CsPbBr₂Cl [P4/mmm], +1.6% biaxial strain in the (100) plane, other dimensions held | WC | electron effective mass: 0.21 m₀
CaCuV₄O₁₂ [P-1], +1.5% biaxial strain in the (001) plane, other dimensions held | DFT (PBE) | nearest-neighbor distance averaged over all atoms: 1.767 angstrom | smallest first-neighbour distance of oxygen: 1.635 angstrom | distance from oxygen to the furthest atom in its first coordination sphere: 2.332 angstrom
CuSn2ZnO4 [P4/nmm], on the lattice of CdSn2ZnO4 | optB86b-vdW (remark: doubtful) | net spin moment: 0.04 μB/atom
orthorhombic tridymite (SiO₂) [C222₁], +1.6% uniaxial strain along [100] | non-SCC DFTB (tight binding) | energy difference ΔE with respect to the unstrained lattice: 0.493 meV atom⁻¹ | uniaxial stress (+ tensile, − compressive): 0.722 GPa
2H-WSe₂ [P6₃/mmc], -3.6% biaxial strain in the (0001) plane, other dimensions held | PBE0@PBE | calculated band gap: 1.91 eV [experiment: unstrained WSe2 (P63/mmc): band gap = 1.35 eV (295 K, optical absorption and photoresponse)]
WNbO₄ [P2₁/c] | DFT (PBEsol) | D(E) averaged from about 0.4 eV below to about 0.4 eV above EF: 0.434 states/eV per atom
ordered Ba₀.₅Ca₀.₅TiO₃ [Amm2] | TPSS | heat of formation: -3.19 eV per atom
Ag₃Au₃Sn₂ [P-6m2] | MACE-MPA-0 (machine-learned potential) | bulk modulus: 75 GPa
FeNi [Pm-3m], on the lattice of FePd | DFT (PBE) | D(E) averaged from about 0.2 eV below to about 0.2 eV above EF: 1.835 states/eV per atom | mean Fermi speed: 2.214 10⁵ m/s | degree of spin polarisation around EF: -81.54 % | maximum atom-resolved spin moment: 3.064 Bohr magnetons [experiment: unstrained FeNi (alloy, Fm-3m): ordered moment = 2.6 μB (for Fe, neutron diffuse scattering)]
Pd₂CoNiGe₂ [P-6m2] | r2SCAN meta-GGA | D(E) averaged from about 0.2 eV below to about 0.2 eV above EF: 0.564 states/eV per atom
Ga₆P₂AsSb₃ [Pmm2] | r2SCAN meta-GGA | mean atomic volume: 24.8 Å³/atom
Co₃NiSi₄ [P2₁], +1.5% biaxial strain in the (100) plane | DFT (PBE) | mean atomic volume: 11.3 Å³/atom